Sb_S (site 1 of 3) in Zn8S3Se4Te in Pm (1 in every 6 substituted) was studied in HSE06 (remark: doubtful: a missing or small moment may come from starting with too little spin, or none), where its calculated maximum bandgap in the neighbourhood of the Fermi energy equals 1.364 eV, its total spin magnetic moment of the cell equals 0.000 μB and its max. atomic spin moment ms equals 0.000 μB. Within DD-r2SCANH, a vanadium-for-niobium substitution in LiNbTe2 in P6_3/mmc (1 in every 8 substituted) is found to have a calculated maximum bandgap in the neighbourhood of the Fermi energy of 0.674 eV and a calculated energy gap between occupied and unoccupied states of 0.674 eV. MgCd2Zn4O7 in Cm was studied in r2SCAN+D3(BJ), where its calculated maximum bandgap in the neighbourhood of the Fermi energy equals 1.323 eV and its calculated energy gap between occupied and unoccupied states equals 1.323 eV. Ag_Sr in distrontium stannate in Cmce (1 in every 8 substituted) was studied in HSE06, where its calculated maximum bandgap in the neighbourhood of the Fermi energy equals 2.220 eV, its calculated energy gap between occupied and unoccupied states equals 1.698 eV, its total spin magnetic moment of the cell equals 1 μB and its max. atomic spin moment ms equals 0.368 μB. As measured, undoped Sr2SnO4 (Cmce) has an optical gap of 4.6 eV (roughly, at an unstated temperature, by optical absorption). S_O in CaB2SiO6 in R-3 (S doping level: 16.7%) was studied in LDA, where its calculated maximum bandgap in the neighbourhood of the Fermi energy equals 3.723 eV and its calculated energy gap between occupied and unoccupied states equals 3.723 eV. Within HSE06, Se_O (site 2 of 4) in pseudolyonsite (copper(II) orthovanadate) (1 in every 16 substituted) (remark: not the ground state; doubtful) is found to have a calculated maximum bandgap in the neighbourhood of the Fermi energy of 1.871 eV. In experiments on undoped Cu3V2O8 (P-1), the band gap is 2.18 eV (powder, diffuse reflectance). Neutral Va_F (site 1 of 3) in Rb4KF5 in Immm (supercell size: 30 atoms) was studied in r2SCAN, where its calculated maximum bandgap in the neighbourhood of the Fermi energy equals 5.207 eV and its calculated energy gap between occupied and unoccupied states equals 0.515 eV. Sn_Si in CdSiPAs in I2_12_12_1 (1 in every 10 substituted) was studied in HSE06, where its calculated maximum bandgap in the neighbourhood of the Fermi energy equals 1.838 eV and its calculated energy gap between occupied and unoccupied states equals 1.838 eV. Within r2SCAN, a neutral Al-on-In antisite (site 2 of 3) in In2AlP3 in C222 (48-atom cell) is found to have a calculated maximum bandgap in the neighbourhood of the Fermi energy of 1.894 eV and a calculated energy gap between occupied and unoccupied states of 1.894 eV. La3CrAlS7 in P6_3 was studied in LC-ωPBE (remark: doubtful), where its calculated maximum bandgap in the neighbourhood of the Fermi energy equals 4.050 eV. Within HSE06, burnt lime is found to have a calculated maximum bandgap in the neighbourhood of the Fermi energy of 5.311 eV and a calculated energy gap between occupied and unoccupied states of 5.311 eV. When it is measured, the band gap is 7.0 eV. H_O (site 1 of 4) in Ba2ZnO3 in C2/c (1 in every 12 substituted) was studied in vdW-DF, where its calculated maximum bandgap in the neighbourhood of the Fermi energy equals 2.821 eV and its calculated energy gap between occupied and unoccupied states equals 0.000 eV. A neutral S vacancy (site 2 of 4) in Zn7S4Te3 in R3m (42-atom cell) was studied in r2SCAN, where its calculated maximum bandgap in the neighbourhood of the Fermi energy equals 0.444 eV and its calculated energy gap between occupied and unoccupied states equals 0.444 eV. A 2D sheet of BiAsSe3 was studied in WC, where its calculated maximum bandgap in the neighbourhood of the Fermi energy equals 0.730 eV and its calculated energy gap between occupied and unoccupied states equals 0.730 eV. Mg2Cd3Se2Te3 in Imm2 was studied in LDA, where its calculated maximum bandgap in the neighbourhood of the Fermi energy equals 0.860 eV and its calculated energy gap between occupied and unoccupied states equals 0.860 eV. Ru substituting for Zn in wurtzite ZnSe in P63mc (1 in 18) was studied in DD-r2SCANH (remark: doubtful), where its calculated maximum bandgap in the neighbourhood of the Fermi energy equals 1.142 eV and its calculated energy gap between occupied and unoccupied states equals 1.142 eV. Experimentally, undoped ZnSe (wurtzite, P63mc) has a band gap of 2.8 eV. Within DD-RSH-CAM, Cs2AuAs in Cmcm is found to have a calculated maximum bandgap in the neighbourhood of the Fermi energy of 1.753 eV and a calculated energy gap between occupied and unoccupied states of 1.753 eV. Within LDA, S_O (site 2 of 3) in Li2FeAlO4 in Pmn2_1 (1 in every 16 substituted) is found to have a calculated maximum bandgap in the neighbourhood of the Fermi energy of 0.695 eV and a calculated energy gap between occupied and unoccupied states of 0.695 eV. Te2O3F2 in P-1 was studied in GW (G0W0 from r2SCAN), where its calculated maximum bandgap in the neighbourhood of the Fermi energy equals 5.314 eV and its calculated energy gap between occupied and unoccupied states equals 5.314 eV. Te substituting for S (next to 2 As) in As2S5 in Fdd2 (10% Te) was studied in DD-RSH-CAM+SOC, where its calculated maximum bandgap in the neighbourhood of the Fermi energy equals 3.515 eV and its calculated energy gap between occupied and unoccupied states equals 3.515 eV. In the lab, undoped As2S5 (amorphous) shows an optical gap of 2.2 eV (optical absorption edge). RbEuS2O8 in C2/c was studied in HISS (remark: doubtful), where its calculated maximum bandgap in the neighbourhood of the Fermi energy equals 4.475 eV. La substituting for Ba in Ba3NiO4 in R-3c (1 in 12) was studied in MN15 (remark: doubtful), where its calculated maximum bandgap in the neighbourhood of the Fermi energy equals 3.584 eV. Ir substituting for Ga in hexagonal InGaO3 in P63/mmc (1 in 6) was studied in HSE06 (remark: doubtful: the moment doesn't fit the electron count, so bands are partly filled on this k-mesh), where its calculated maximum bandgap in the neighbourhood of the Fermi energy equals 0.799 eV, its calculated energy gap between occupied and unoccupied states equals 0.000 eV, its total spin magnetic moment of the cell equals 1 μB and its max. atomic spin moment ms equals 0.718 μB. In the lab, undoped InGaO3 (β-Ga2O3 type, C2/m) shows a band gap of 3.3 eV (approximate). Within r2SCAN, neutral B_i in CsZn2BO3Cl2 in R32 (supercell size: 36 atoms) is found to have a calculated maximum bandgap in the neighbourhood of the Fermi energy of 2.242 eV and a calculated energy gap between occupied and unoccupied states of 1.231 eV. Neutral Va_As (next to 4 Al) in GaAl3As2P2 in Pm (supercell size: 32 atoms) was studied in PBEsol, where its calculated maximum bandgap in the neighbourhood of the Fermi energy equals 0.387 eV and its calculated energy gap between occupied and unoccupied states equals 0.000 eV. Within SG4, CuCNS in P63mc is found to have a calculated maximum bandgap in the neighbourhood of the Fermi energy of 1.955 eV and a calculated energy gap between occupied and unoccupied states of 1.955 eV. Experiment gives it a band gap of 3.6 eV. Within BEEF-vdW, In5Al2NP6 in P1 is found to have a calculated maximum bandgap in the neighbourhood of the Fermi energy of 0.398 eV and a calculated energy gap between occupied and unoccupied states of 0.398 eV. In4Ga4P3As5 in Pm was studied in HISS+SOC, where its calculated maximum bandgap in the neighbourhood of the Fermi energy equals 1.470 eV and its calculated energy gap between occupied and unoccupied states equals 1.470 eV. Within HSE06+D3(BJ), Te_Se (site 2 of 2) in InGa5Se2S4 in Cm (1 in every 6 substituted) is found to have a calculated maximum bandgap in the neighbourhood of the Fermi energy of 1.959 eV and a calculated energy gap between occupied and unoccupied states of 1.959 eV. Within r2SCANh, Sb_P (site 3 of 3) in In6GaP7 in R3 (1 in every 14 substituted) is found to have a calculated maximum bandgap in the neighbourhood of the Fermi energy of 1.463 eV and a calculated energy gap between occupied and unoccupied states of 1.463 eV. Al_Ga (site 1 of 2) in YSc2Ga3N6 in C2/m (1 in every 9 substituted) was studied in HSE06, where its calculated maximum bandgap in the neighbourhood of the Fermi energy equals 2.540 eV and its calculated energy gap between occupied and unoccupied states equals 2.540 eV. Br_F (3-fold site) in Rb3LuF6 in C2/m (1 in every 18 substituted) was studied in PBEsol, where its calculated maximum bandgap in the neighbourhood of the Fermi energy equals 5.129 eV and its calculated energy gap between occupied and unoccupied states equals 5.129 eV.